hexagonal chromium disilicide, -2.25% equibiaxial strain in (0001); r²SCAN; min. optical phonon freq. at Γ (imag. as negative) 214.4 cm-1
magnesium sulfide (P6_3mc); PBE; static dielectric constant 6.7 [observed: MgS (rock salt, Fm-3m): static permittivity 11]
ScAlO3 (R3c), at 2.5 GPa; PET-MAD-S 1.6 (machine-learned potential) (remark: without LO-TO splitting); highest phonon wavenumber at q = 0 (without LO–TO splitting) 740 cm-1
RuAsP (Pmn2_1), -0.75% [001] uniaxial strain; PBE; maximum first-shell bond length around ruthenium 2.517 Å
Ga2AlAs3 (P3m1), -1.2% equibiaxial strain in (0001); PET-MAD-S 1.6 (machine-learned potential); volume 22.4 A^3/atom
BeHgS2 (P4/mmm); PET-MAD-S 1.6 (machine-learned potential); volume 17.5 A^3/atom
EuGe2 (P-3m1); PBE; average Fermi velocity 2.975 10⁵ m/s; highest spin magnetic moment among all atomic sites 6.674 μB
HfZr3O8 (Pmm2), +2% [010] uniaxial strain; PBEsol; maximum first-shell bond length around hafnium 2.079 Å; average lateral strain -0.639 %
InGa3N3As (P3m1); revPBE; DOS within ~0.2 eV of E_F 0.109 states/eV per atom
Ni4GeSi (Pmmn), +1.6% [010] uniaxial strain; r²SCAN; calculated E_g 0.00 eV
ZrCrN2 (P4/mmm), (001) in-plane biaxial strain of +2.25%, no out-of-plane cell relaxation; LDA; magnetic moment 0.74 μ_B/atom
Pt2Pd2GeSi (Cm), +1.2% [010] uniaxial strain; r²SCAN; DOS within ~0.4 eV of E_F 0.327 states/eV per atom; E_strain 0.832 meV/atom; axial stress under uniaxial loading (tensile positive) 1.185 GPa
CsAuF2 (R-3m); PBE0; calculated direct gap E_g,dir 2.833 eV
bismuth-IV, +1.5% equibiaxial strain in (100); PBEsol; volume 31.2 A^3/atom [observed: unstrained Bi (R-3m): volume 35.07 Å³/atom (78 K, diffraction)]
ZrTe2I2, atomically thin sheet, with the lattice vectors of ThTe2I2; PET-OMat-S (machine-learned potential) (remark: without LO-TO splitting); highest phonon wavenumber at q = 0 (without LO–TO splitting) 218 cm-1
CdZnSnO4 (Pmma), +3% [001] uniaxial strain; PBEsol (remark: doubtful); hole effective mass (harmonic mean over directions) 2.801 m0